Simulation summary

Calculations on ordered In0.5Al0.5Bi (R-3m, No. 166) (uniaxial [0001] strain of +1.5%) with PET-OMAD-S (machine-learned potential) yield an atomic volume of 27.7 Å³/atom. With PET-OMat-S (machine-learned potential), we obtain for layered perovskite distrontium ruthenate (uniaxial [100] strain of +2%) an atomic volume of 14.1 Å³/atom. Measurements on unstrained Sr2RuO4 (I4/mmm) find a volume of 13.60 Å³/atom (diffraction). Calculations on Nb2ZrO6 (Immm, No. 71) (biaxial ε∥ = -2.25%, (001) plane) with GGA-PBE yield an atomic volume of 10.3 Å³/atom. With PET-OMAD-S (machine-learned potential), we obtain for Sn4S2TeSe (Pm, No. 6) (at 3 GPa) an atomic volume of 24.4 Å³/atom. With PET-MAD-S 1.6 (machine-learned potential), we obtain for GeO2 (germanium dioxide) (P4_12_12, No. 92) an atomic volume of 14.7 Å³/atom. Experiment gives GeO2 (P42/mnm) a volume of 9.21 Å³/atom (diffraction). Calculations on SnSi3 (R3m) (+3% biaxial strain in the (0001) plane) with LDA yield an atomic volume of 24.2 Å³/atom. With GGA-PBE, we obtain for ordered In0.5Ga0.5Te (I222, No. 23) (biaxial ε∥ = -1%, (010) plane) an atomic volume of 30.8 Å³/atom. Calculations on Zr4AlN3 (P63/mmc) with SevenNet-l3i5 (machine-learned potential) yield an atomic volume of 14.5 Å³/atom. With PET-OMat-S (machine-learned potential), we obtain for Ta7NbC8 (C2/m) (+2% biaxial strain in the (001) plane) an atomic volume of 11.5 Å³/atom. Calculations on SrPbTi2O6 (P4/mmm, No. 123) (biaxial ε∥ = -2%, (001) plane) with LDA yield an atomic volume of 11.3 Å³/atom. With GGA-PBE, we obtain for LiNO3 (lithium nitrate) (R-3c, No. 167) an atomic volume of 10.0 Å³/atom. Calculations on ordered Zr0.5Hf0.5S2 (P-4m2, No. 115) with revPBE yield an atomic volume of 21.0 Å³/atom.